At the r2SCAN+U level, Gd₂MgFeO₆ (R3̄) shows a formation energy from the elements of -2.91 eV per atom.
According to r²SCAN, LiSc2Al (Fm-3m) has a volume per atom of 20.0 Å³/atom.
According to evGW0, NbO(AsO₄) (P4/n) has a theoretical energy gap of 5.79 eV.
According to LDA, RbMoO₃F (Cm) has a crystal density of 4.47 g/cm3.
According to r²SCAN, NaPt₃AlGe (Imm2) has a hyperbolic bandwidth of 0.00 eV, a chroma of 5, a L* of 78, a redness (a*) of -1, a b* of 5 and a lowest plasma energy ħω_p over all polarisations of 2.45 eV.
At the r²SCAN level, Sr₂Cu₂Cl (P6̄m2) shows a formation energy from the elements of -0.89 eV per atom.
At the r²SCAN level, KIr2As2 (I4/mmm) shows a volume per atom of 21.7 Å³/atom.
At the r2SCAN+rVV10 level, BaMgSbAs (I4/mmm) shows a transparency bandwidth above the lowest plasmon energy of 0.00 eV, a hyperbolic bandwidth of 1.41 eV, a chroma of 10, a L* of 52, a redness (a*) of 0.00 and a b* of -10.
According to r²SCAN, Ti₂PbC (P6₃/mmc) has a volume per atom of 15.6 Å³/atom.
At the rev-vdW-DF2 level, rutile-type zirconia (P4₂/mnm) shows a theoretical energy gap of 3.58 eV. Measurements on ZrO2 (P21/c) find a band gap of 5.5 eV.
At the RPBE against the same mixture level, lithium tetrafluoronickelate(II) (Li₂NiF₄) (I4/mmm) (compare: mixture) shows a RPBE energy relative to the mixture of competing phases of 15 meV atom⁻¹.
According to the Bethe-Salpeter equation (on r2SCAN's bands), Ba₂SrTeO₆ (R3̄) has a BSE binding energy of the lowest singlet exciton of 0.997 eV, an energy of the first bright exciton relative to the lowest singlet exciton of 718 meV, a total oscillator strength f_tot of the first bright exciton of 0.53 per nm³ and a singlet–triplet exchange splitting of the lowest exciton of 298.9 meV.
According to r²SCAN, LiGe₂N₃ (Cmc2₁) has an optical dielectric constant calculated with r2SCAN of 4.82.
According to GGA-PBEsol, Sc₂MoC₂N (P6₃/mmc) has a crystal density of 5.68 g/cm3 and a density of states at the Fermi level of 0.51 per eV per atom.
According to r2SCAN+U+rVV10, RbCrO2 (R-3m) has a theoretical energy gap of 2.52 eV.
According to r2SCAN+rVV10, from the optical spectrum, NbMo2Si6 (Fmmm) has a free-carrier plasma frequency ω_p of 3.41 eV.